PBE gives CuAl2-type CrSb2 (I4/mcm) (spins alternating (110) planes) a magnetic moment of 0.00 μB per atom. As measured, CrSb2 (I4/mcm) has a saturation moment per atom of 0.4 μB (saturation moment).
r2SCAN gives InGaAl2P4 (Pm) (-0.75% axial strain in the [010] direction) a longest distance from P to its first shell of neighbours of 2.550 Å and a mean transverse strain of 0.177 %.
PBE predicts that WMoN2 (P-3m1) (remark: doubtful: the cells may differ in a second way, such as a distortion that only some of them made, so their differences needn't come from the stated change) has a volume of 10.1 Å³ per atom.
vdW-DF predicts that Pb3ZrNb2O9 (Pmm2) has a density of states within about 0.4 eV of the Fermi level of 0.263 states/eV per atom.